First-principles data

PBE gives a (10-10) film of Ti2O (about 10 Å thick, with Ge for the outermost Ti) a work function of 4.41 eV.
PBEsol predicts that an ordered Al₀.₇₅In₀.₂₅As₀.₂₅Sb₀.₇₅(11-20) slab in R3m, No. 160 (d_slab = 17.3 Å) has a conduction band minimum below the vacuum level of 4.26 eV.
optB88-vdW gives an antifluorite magnesium stannide(111) slab in Fm-3m, No. 225 (d_slab = 15.6 Å) a γ_surf of 0.59 J/m².
r²SCAN+D3(BJ) gives rocksalt tantalum monocarbide a ΔE_f of -0.75 eV atom⁻¹. Experiment gives TaC (Fm-3m) a formation enthalpy of -144.1 kJ/mol, or -0.7467 eV/atom (compiled thermochemical value).
RPBE predicts that a CoAl₂(001) slab in P2/m, No. 10 (d_slab = 12.7 Å) (remark: doubtful: it includes the strain energy of another functional's geometry) has a γ_surf of 1.61 J/m².
PBEsol gives a 2D sheet of SnPtSe₄ an ionization energy of 5.45 eV.
MACE-MPA-0 (machine-learned potential) predicts that Ag₇AuZn₈ in Pm-3m, No. 221 (remark: doubtful: the cell and its end members may not have kept one structure) has a formation energy referenced to the Pm-3m phases of AgZn and AuZn of -2.617 meV/atom.
PBEsol gives a neutral vacant lithium site in LiC₆ in P6/mmm, No. 191 (42-atom simulation cell, -3% equibiaxial strain parallel to (0001)) an average outward displacement of the defect's nearest neighbors of -0.014 Å and a maximum displacement of a host atom from its unrelaxed position of 0.014 Å.
LDA gives a HfWO₄(100) slab in Pmn2₁, No. 31 (d_slab = 7.6 Å) a work function of 3.03 eV.
PBEsol predicts that ordered Hf₀.₂₅Ti₀.₇₅O₂ in C2/m, No. 12 has a V/N of 10.9 Å3/atom.
PBE predicts that mercury on the aluminum site in Ti₄AlGeC₂ in P-6m2, No. 187 ((0001) biaxial strain ε_∥ = -1.2% (ordered-cell indexing), 1 of 4 sublattice sites) has a unit cell dimension a of 3.041 Å, a lattice constant c of 13.55 Å, a mean distance between the dopant and its 12 nearest neighbours of 2.986 Å and a ΔV_atom/V_atom of 0.658 %.
PBE predicts that a neutral native nitrogen interstitial in HfTiN in Cmmm, No. 65 (24-atom simulation cell, with respect to the elemental phases) has an E_form of -2.81 eV.
PBE0@PBE predicts that an ordered Ge₀.₅Si₀.₅O₂(010) slab in Pc, No. 7 (d_slab = 14.1 Å) has a conduction band minimum below the vacuum level of 4.13 eV.
WC gives a neutral vacant oxygen site (site 1 of 3) in GeSi₂O₆ in C2, No. 5 (36-atom simulation cell, with respect to the elemental phases) (remark: doubtful: it includes the strain energy of another functional's geometry) an E_form of 3.86 eV.
r²SCAN+D3(BJ) predicts that a 2D sheet of Nb₂W₂MoS₁₀ in Cm, No. 8 (1-layer slab) has a density of electronic states g(E) within roughly 0.2 eV on either side of the Fermi level of 0.331 states/eV per atom.
r2SCAN predicts that hydrogen on the oxygen site in chromium(III) borate in R-3c, No. 167 (1/24 substitution) has a unit cell dimension a of 4.594 Å, a lattice constant c of 14.37 Å, a mean dopant–nearest-neighbour distance of 1.254 Å and a ΔV_atom/V_atom of 1.057 %.
PBEsol predicts that a wurtzite aluminium phosphide(10-10) slab in P6₃mc, No. 186 (d_slab = 13.4 Å) has an ionization energy of 5.66 eV.
PBE gives EuAl4 in I4/mmm a volumetric mass density of 4.091 g/cc, a nearest-neighbor distance averaged over all atoms of 2.743 Å, a unit cell dimension a of 4.343 Å, a lattice constant c of 11.19 Å and an average distance between Al and its 4 nearest neighbours of 2.640 Å. Experimentally, EuAl4 (I4/mmm) has a density of 3.997 g/cm³ (X-ray density) and a = 4.399, c = 11.174 Å (tetragonal BaAl4/ThCr2Si2 type, 300 K, powder X-ray diffraction).
PBE predicts that a tin carbide(001) slab in Pnnm, No. 58 (d_slab = 7.1 Å) has a work function of 4.45 eV.
PBEsol gives a neutral titanium-on-silicon antisite (site 1 of 4) in ordered Hf₀.₅Ti₀.₅Si₂ in Amm2, No. 38 (supercell size: 30 atoms) an average outward displacement of the defect's nearest neighbors of 0.034 Å and a maximum displacement of a host atom from its unrelaxed position of 0.184 Å.
r²SCAN+D4 gives a sheet of BeCl2 in P-3m1 (3 layers) an ionization energy of 7.99 eV.
PBE gives CsAuI2Cl in I4/mmm a m_h* (harmonic average over directions) of 0.221 m_e.
MACE-MPA-0+D3(BJ) (machine-learned potential) predicts that a neutral vacant tungsten site (next to 6 S) in ordered WS₁.₅Se₀.₅ in P3m1, No. 156 (biaxially strained by +1% in the (0001) plane, supercell of 24 atoms, pure-element chemical potentials) has an E_form of 4.57 eV.
MACE-MPA-0+D3(BJ) (machine-learned potential) predicts that a 2D sheet of ordered InTe₀.₅Se₀.₅ has a ΔE_f of -0.31 eV atom⁻¹.